Computed values

[DFT-r2SCAN] La3Ga3Al2O12 (space group Ia-3d): ΔHf = -3.04 eV atom⁻¹
[r2SCAN+rVV10] Ga6Al7Sb13 (space group R3): bulk modulus = 57 GPa
[DFT-r2SCAN] ScTi2V3Ga3C3 (space group Cmc21): magnetic moment = 0.00 Bohr magnetons per atom
[DFT-r2SCAN] Y2NiSn6 (space group Cmmm): magnetic moment = 0.00 Bohr magnetons per atom
[r2SCAN+U, at the ground state's structure] La3Si6N11 (space group P4bm): estimated EC − E_5d(Ce³⁺) = 0.55 eV
[r2SCAN+U+rVV10] Cr3H3SiCO6 (space group P-3), (0001) facet: ionization energy = 5.87 eV
[DFT-r2SCAN] GaVO4 (space group P-1): volume = 12.5 Å3/atom
[DFT-r2SCAN] Sm3NiAl3Si2 (space group P-62m), (10-10) facet, spin-restricted: surface energy γ = 1.18 J/m^2
[DFT-r2SCAN] LaCrO3 (space group Pnma): largest local moment = 2.33 μ_B, saturation magnetisation μ_0M_s = 0.00 T, energy of the lowest non-ferromagnetic order relative to the ferromagnetic state = -80 meV per magnetic atom; vs experiment: ordered moment 2.8 μB (perovskite, for Cr)
[DFT-r2SCAN] Bi3GeVMoO12 (space group P21/m): volume = 15.6 Å3/atom
[r2SCAN+D4] AgTe (space group Pmmn): volume = 25.8 Å3/atom; vs experiment: AgTe (Pnma): volume 25.74 Å³/atom (diffraction)
[r2SCAN+rVV10] Ce6RuTe2 (space group P-62m): volume = 27.9 Å3/atom
[r2SCAN+rVV10] Ga2GeTe (space group I-42d): calculated density = 5.39 g/cm3, formation energy with respect to competing phases = -15 meV atom⁻¹, cohesive energy (E_coh) = 3.38 eV atom⁻¹
[DFT-r2SCAN] GaTiV2N2 (space group P63/mmc): calculated density = 6.23 g/cm3, formation energy with respect to competing phases = 37 meV atom⁻¹, cohesive energy (E_coh) = 5.62 eV atom⁻¹, total DOS at the Fermi energy = 0.40 per eV per atom
[DFT-PBEsol] MgSc2Zr2N5 (space group I4/mmm), (112) surface: work function = 2.62 eV
[DFT-r2SCAN] MnNiSi (space group Pnma), (112) facet: surface energy γ = 1.86 J/m^2
[DFT-r2SCAN] Zr2Ta2SnC3Sb (space group P3m1): calculated density = 9.22 g/cm3, cohesive energy (E_coh) = 6.85 eV atom⁻¹, total DOS at the Fermi energy = 0.337 per eV per atom
[r2SCAN+rVV10] PbLu2Se4 (space group Pnma), (100) facet: ionization energy = 4.88 eV
[DFT-r2SCAN] LiLaH2O (space group Pnma): volume = 10.5 Å3/atom
[DFT-HSE06] RbCu10MnSb4S12Cl (space group Fmm2): calculated minimum direct band gap = 2.03 eV, calculated density = 4.56 g/cm3, formation energy with respect to competing phases = 101 meV atom⁻¹
[DFT-r2SCAN] KTiON (space group P4/nmm): calculated minimum direct band gap = 1.50 eV
[DFT-r2SCAN] Sc2Zr4GeSe12 (space group C2/m): bulk modulus = 34 GPa
[DFT-r2SCAN] Na6WSiS8 (space group I-4): volume = 22.4 Å3/atom
[PBEsol, at the ground state's structure] Ba4Lu3HO7I2 (space group I4mm): estimated EC − E_5d(Ce³⁺) = 0.81 eV